Computed values

## Nb3S2 [#139]
optB86b-vdW results
magnetic moment per atom: 0.0 μB per atom

## Cd2InPt [#194]
r2SCAN+rVV10 results
magnetic moment per atom: 0.0 μB per atom

## GeTa2V3 [#194]
DFT (r2SCAN) results
magnetic moment per atom: 0.0 μB per atom

## Nb2Sn [P42/mnm]
DFT (r2SCAN) results
magnetic moment per atom: 0.0 μB per atom

## neodymium orthoferrite perovskite
r2SCAN+U+rVV10 results
remark: 4f moments left out
magnetic moment per atom: 0.0 μB per atom

## Co2Si-type diiron phosphide
DFT (r2SCAN) results
magnetic moment per atom: 1.0 μB per atom
measured: Fe2P (P-62m): net moment = 0.98 μB/atom (by magnetisation measurements, on a single crystal)

## Au3K3Sb2 [#166]
DFT (r2SCAN) results
magnetic moment per atom: 0.0 μB per atom

## Hf2Zr2O [P4/mmm]
DFT (r2SCAN) results
magnetic moment per atom: 0.0 μB per atom